Task: estimate the r²SCAN result for Zn replacing Al (site 5 of 5) in monoclinic ordered AlP0.8Sb0.2 (#8) (1 of 25 replaced).
Answer: theoretical max. energy gap near E_F 0.602 eV and theoretical gap between the highest occupied and lowest unoccupied levels 0.000 eV

Task: estimate the r²SCAN result for P replacing O (site 1 of 3) in orthorhombic BiAg2O3 (#34) (1 of 12 replaced).
Answer: theoretical max. energy gap near E_F 0.874 eV and theoretical gap between the highest occupied and lowest unoccupied levels 0.000 eV
When BiAg2O3 (Pnn2) is measured, the optical gap is 1.25 eV (roughly, at an unstated temperature, by spectroscopic ellipsometry, on a polycrystal).

Q: What does r²SCAN0 give for monoclinic Zn3Hg3SeTe5 (#6)?
A: The theoretical max. energy gap near E_F is 1.507 eV and the theoretical gap between the highest occupied and lowest unoccupied levels is 1.507 eV.

Q: What does SG4 give for tetragonal ordered CdS0.75Te0.25 (#115)?
A: The theoretical max. energy gap near E_F is 0.549 eV and the theoretical gap between the highest occupied and lowest unoccupied levels is 0.549 eV.

Task: estimate the B3LYP result for F replacing O (site 2 of 4) in monoclinic iron(III) niobate (#12) (1 of 24 replaced) (remark: not the ground state; doubtful).
Answer: theoretical max. energy gap near E_F 1.431 eV
Experimentally, undoped FeNbO4 (phase not stated) has a band gap of 2.05 eV (indirect, photoelectrolysis quantum efficiency).

Q: What does HSEsol give for a neutral O vacancy (4-fold site) in rhombohedral RuK4N6O12 (#148) (supercell of 46 atoms)?
A: The theoretical max. energy gap near E_F is 2.530 eV and the theoretical gap between the highest occupied and lowest unoccupied levels is 2.530 eV.

Q: What does mBJ give for rhombohedral GaInSc2O6 (#146)?
A: The theoretical max. energy gap near E_F is 5.202 eV and the theoretical gap between the highest occupied and lowest unoccupied levels is 5.202 eV.

Task: estimate the DD-RSH-CAM result for a neutral H vacancy in orthorhombic BaP2O4H4 (#68) (supercell of 44 atoms).
Answer: theoretical max. energy gap near E_F 5.407 eV, theoretical gap between the highest occupied and lowest unoccupied levels 5.407 eV, net spin magnetisation per cell 1 μB and largest local magnetic moment (spin contribution) 0.258 μB

Task: estimate the r²SCAN result for a neutral O vacancy (site 1 of 4) in monoclinic Sn3HfO8 (#3) (supercell of 24 atoms).
Answer: theoretical max. energy gap near E_F 2.179 eV and theoretical gap between the highest occupied and lowest unoccupied levels 2.179 eV

Task: estimate the PBEsol result for orthorhombic SnCuYS3 (#40).
Answer: theoretical max. energy gap near E_F 1.226 eV and theoretical gap between the highest occupied and lowest unoccupied levels 1.226 eV

Task: estimate the HSE06 result for In replacing Ag in wurtzite-stannite SnHgAg2Se4 (1 of 8 replaced).
Answer: theoretical max. energy gap near E_F 0.457 eV and theoretical gap between the highest occupied and lowest unoccupied levels 0.457 eV

Q: What does HSE06 give for triclinic MoCa2N3 (#2)?
A: The theoretical max. energy gap near E_F is 1.862 eV and the theoretical gap between the highest occupied and lowest unoccupied levels is 1.862 eV.

Task: estimate the HSE06 result for Cl substituting for Te in Li2BaSiTe4 (I-42m) (1 in 16).
Answer: theoretical max. energy gap near E_F 0.969 eV and theoretical gap between the highest occupied and lowest unoccupied levels 0.000 eV

Task: estimate the PBEsol result for Ca replacing Ba in rhombohedral OsBaF6 (#166) (1 of 4 replaced).
Answer: theoretical max. energy gap near E_F 2.266 eV and theoretical gap between the highest occupied and lowest unoccupied levels 0.000 eV

Task: estimate the optB88-vdW result for Sr4Hf3TiO12 (P-1).
Answer: theoretical max. energy gap near E_F 2.758 eV and theoretical gap between the highest occupied and lowest unoccupied levels 2.758 eV

Task: estimate the MS1 result for a neutral Ca vacancy in tetragonal Ca4Sb2S (#122) (supercell of 28 atoms) (remark: doubtful).
Answer: theoretical max. energy gap near E_F 1.366 eV

Q: What does r²SCANh give for Li substituting for Pb in alpha-PbO2 (Pbcn) (1 in 8)?
A: The theoretical max. energy gap near E_F is 0.557 eV, the theoretical gap between the highest occupied and lowest unoccupied levels is 0.557 eV, the net spin magnetisation per cell is 3 μB and the largest local magnetic moment (spin contribution) is 0.866 μB.
When undoped PbO2 (β, P42/mnm) is measured, the optical gap is 1.7 eV.

Task: estimate the HSE06 result for a neutral Cd vacancy (site 3 of 3) in monoclinic Cd3LiCsO4 (#8) (supercell of 27 atoms).
Answer: theoretical max. energy gap near E_F 1.363 eV, theoretical gap between the highest occupied and lowest unoccupied levels 0.185 eV, net spin magnetisation per cell 2 μB and largest local magnetic moment (spin contribution) 0.323 μB

Task: estimate the HISS result for Ga substituting for Al (site 1 of 4) in In2Al4As3Sb3 (Cm) (12.5% Ga).
Answer: theoretical max. energy gap near E_F 1.375 eV and theoretical gap between the highest occupied and lowest unoccupied levels 1.375 eV

Task: estimate the HSE06@PBE result for a sheet of ordered MoSe1.6Te0.4.
Answer: theoretical max. energy gap near E_F 1.772 eV and theoretical gap between the highest occupied and lowest unoccupied levels 1.772 eV

Task: estimate the HSE06 result for a neutral Cu interstitial defect in monoclinic Ga2In3P4As (#8) (supercell of 30 atoms).
Answer: theoretical max. energy gap near E_F 1.253 eV and theoretical gap between the highest occupied and lowest unoccupied levels 0.000 eV

Q: What does HSE06 give for orthorhombic ordered In0.25Al0.75As (#24)?
A: The theoretical max. energy gap near E_F is 2.097 eV and the theoretical gap between the highest occupied and lowest unoccupied levels is 2.097 eV.

Q: What does HSE06 give for hexagonal MoW3Se4Te4 (#187)?
A: The theoretical max. energy gap near E_F is 0.851 eV and the theoretical gap between the highest occupied and lowest unoccupied levels is 0.851 eV.

Task: estimate the r²SCAN result for vanadium replacing Si (site 1 of 3) in trigonal GeSi5C5Sn (#143) (1 of 15 replaced).
Answer: theoretical max. energy gap near E_F 0.544 eV and theoretical gap between the highest occupied and lowest unoccupied levels 0.544 eV

Q: What does LDA give for Ir replacing Sn in orthorhombic strontium stannate (#74) (1 of 6 replaced)?
A: The theoretical max. energy gap near E_F is 1.027 eV and the theoretical gap between the highest occupied and lowest unoccupied levels is 0.000 eV.
As measured, undoped SrSnO3 (perovskite, Pnma) has an optical gap of 4.06 eV.

Task: estimate the r²SCAN result for Hg replacing Na in orthorhombic AlNaK2P2 (#72) (Hg doping level: 25%).
Answer: theoretical max. energy gap near E_F 0.663 eV and theoretical gap between the highest occupied and lowest unoccupied levels 0.000 eV

Task: estimate the LDA result for tetragonal niobium oxide arsenate (#85).
Answer: theoretical max. energy gap near E_F 3.095 eV and theoretical gap between the highest occupied and lowest unoccupied levels 3.095 eV

Task: estimate the DD-r²SCANH result for rhombohedral ReBaF6 (#166).
Answer: theoretical max. energy gap near E_F 6.950 eV, theoretical gap between the highest occupied and lowest unoccupied levels 6.950 eV and largest local magnetic moment (spin contribution) 1.854 μB

Q: What does PBEsol give for a neutral Cu interstitial defect in tetragonal ordered In0.75Ga0.25P (#121) (supercell of 32 atoms)?
A: The theoretical max. energy gap near E_F is 0.643 eV and the theoretical gap between the highest occupied and lowest unoccupied levels is 0.000 eV.
Experiment gives In0.75Ga0.25P (P63mc) a band gap of 1.6 eV (nanostructure, 10 K, photoluminescence assigned to band-to-band emission).

Q: What does r²SCAN give for monoclinic AlGaInP3 (#6)?
A: The theoretical max. energy gap near E_F is 1.784 eV and the theoretical gap between the highest occupied and lowest unoccupied levels is 1.784 eV.

Q: What does r²SCAN+rVV10 give for Cl replacing O in tetragonal MnSr2Ge2OS6 (#113) (1 of 4 replaced) (remark: not the ground state)?
A: The theoretical max. energy gap near E_F is 1.387 eV and the theoretical gap between the highest occupied and lowest unoccupied levels is 0.246 eV.
Measurements on undoped MnSr2Ge2OS6 (tetragonal, P-421m) find a band gap of 3.2 eV.

Q: What does HISS give for Al replacing Pb in monoclinic PbCdNa2O4 (#10) (1 of 4 replaced) (remark: doubtful)?
A: The theoretical max. energy gap near E_F is 1.923 eV.